HSE gives NaLi3Se2 (space group P-4m2) (on the lattice of NaLi3S2) a computed band gap of 3.92 eV.
r2SCANh predicts that LiNbO3-type LiTaO₃ (under 15 GPa pressure) has a computed band gap of 5.49 eV. Experiment gives LiTaO3 (R3c) at ambient pressure a band gap of 4.7 eV.
GGA-PBEsol predicts that tetragonal V₃Mo₅ (space group P4/mmm, no. 123) (under 12 GPa pressure) has a volume of 13.7 Å³/atom.
vdW-DF gives 4H-ZnS (+0.5% strain applied along the [0001] axis) an energy relative to the unstrained cell of 0.207 meV/atom and a uniaxial stress, positive in tension of 0.626 GPa.
rVV10 predicts that orthorhombic Ga₂Te₅ (space group Cmc2₁, no. 36) has a shear modulus (Hill average) of 11.87 GPa, a Young's modulus (Hill average) of 30.20 GPa, a highest zone-centre vibration of the computed cell of 226.5 cm⁻¹ and a Poisson's ratio (Hill average) of 0.272.
GGA-PBEsol gives cubic BaF₂ (space group Fm3̄m, no. 225) (remark: without LO-TO splitting) a top optical phonon of 243 cm-1. In the lab, BaF2 (Fm-3m) shows a highest zone-centre phonon of 240.9 cm⁻¹ (fluorite, single crystal, 300 K, Raman spectroscopy).
RPA@r2SCAN gives rhombohedral CdHfN₂ (space group R3̄m, no. 166) an energy of formation of -0.88 eV/atom.
GGA-PBEsol gives tetragonal ordered Sn₀.₅Si₀.₅S₂ (space group I4̄, no. 82) an elastic constant C13 of 19.84 GPa, an elastic constant C33 of 34.32 GPa, an elastic constant C44 of 20.75 GPa, a Poisson's ratio (Hill average) of 0.238, a longitudinal speed of sound in a polycrystal of 3.362 km/s and a transverse speed of sound in a polycrystal of 1.971 km/s.
PET-OMAD-S (machine-learned potential) gives monoclinic Mg₂Zn₂Se₃Te (space group Cm, no. 8) a volume of 25.7 Å³/atom.
r²SCAN gives 2H-ScCuO₂ (space group P6₃/mmc, no. 194) (under 7.5 GPa pressure) a volume of 12.2 Å³/atom. In experiments on ScCuO2 (P63/mmc) at ambient pressure, the volume is 12.77 Å³/atom (50 K, diffraction).
HSE predicts that FeWB4 (space group Immm) has a net moment of 0.75 μB/atom.
r²SCAN predicts that thiogallate-type CdAl₂Se₄ (remark: without LO-TO splitting) has a top optical phonon of 373 cm-1.
r²SCAN predicts that orthorhombic AlBP₂ (space group Pmn2₁, no. 31) has a lattice constant a of 3.470 Å, a lattice constant b of 6.316 Å, a lattice constant c of 5.733 Å, a density of 2.636 g/cm³ and a mean distance to the nearest neighbour of 2.075 Å.
vdW-DF2 predicts that tetragonal SrLa₂Hg₃ (space group P4/mmm, no. 123) (under +3% shear between [100] and [001]) has a density of states within about 0.2 eV of the Fermi level of 0.998 states/eV per atom, an energy relative to the unstrained cell of 1.788 meV/atom and a shear stress of 0.598 GPa.
GGA-PBEsol gives trigonal BaMgAu₂Zn₂ (space group P3̄m1, no. 164) (with the lattice vectors of BaMgAu₂Al₂) a resistivity from phonons at 300 K (in the basal plane) of 14.88 μΩ cm, an electron-phonon coupling constant λ of 0.523 and an electrons' mean free path at 300 K of 6.640 nm.
WC predicts that monoclinic In₃NAsSb (space group Cm, no. 8) has a density of states within about 0.4 eV of the Fermi level of 0.198 states/eV per atom.